DFT results

Compound  Symmetry  Theory  Result  measured
TlTeF5  P21/m  DFT (r2SCAN)  volume per atom 17.9 A^3/atom  TlTeF5 (Pnma): volume = 17.93 Å³/atom (diffraction)
LaMgPd2  Fm-3m  DFT (r2SCAN)  volume per atom 21.2 A^3/atom  -
HfSiS  P4/nmm  DFT (r2SCAN)  volume per atom 16.6 A^3/atom  volume = 16.52 Å³/atom (diffraction)
Si supercell with 1 Si removed and 2 B, 1 F and 1 H inserted (q = −1, structure 462253)  -  DFT (r2SCAN)  energy relative to the starting structure -0.36 eV  -
vacancy-ordered double perovskite Rb2TeCl6  Fm-3m  DFT (r2SCAN)  formation energy from the elements -1.49 eV atom⁻¹  formation enthalpy = -1237 kJ/mol (single crystal, 298 K)
Mg2GeS4  Fd-3m  DFT (r2SCAN)  volume per atom 19.6 A^3/atom  -
cadmium ejected from its lattice site in GaSb under an applied strain of −2.2%  -  PBEsol Born-Oppenheimer dynamics  threshold displacement energy 5.79 eV  -
type-B CoSi2/Si interface with 1/3 ML Al in plane 1 and a doping concentration of 2.4 × 10²⁰ cm⁻³  -  DFT (PBEsol)  work of separation 3.10 J/m2; EF depth into the slab bands 0.00 eV  -
InP on GaIn3As4 at −1.2% strain, cation first  -  DFT (PBEsol)  magnitude of the barrier strain 0.519 %  -
BaIr2P2  I4/mmm  r2SCAN+rVV10  calculated density 9.83 g/cm³; energy of cohesion 5.87 eV atom⁻¹; DOS at EF 0.48 per eV per atom  -
Cu2ZrGa (110) surface  Fm-3m  DFT (PBE)  vacuum work function 4.28 eV  -
ZnSe with a ZnTe content of 15% and lithium doping of 10^15.87 cm⁻³, for a growth temperature of 1000 °C and an anion share of 0.9  -  VASP (PBEsol with hybrid band edges)  acceptor ionization energy 0.0764 eV  -
NbO2  I4_1/a  DFT (r2SCAN)  net magnetic moment μ 0.00 μB per atom  -
TcAlGe  Fdd2  DFT (r2SCAN)  calculated density 7.74 g/cm³; formation energy ΔEcp relative to the most competing phases 22 meV atom⁻¹; energy of cohesion 5.01 eV atom⁻¹  -
CuNbF6  P-31c  DFT (r2SCAN)  volume per atom 13.3 A^3/atom  -
Pd2GaAl  P21  DFT (r2SCAN)  volume per atom 14.5 A^3/atom  -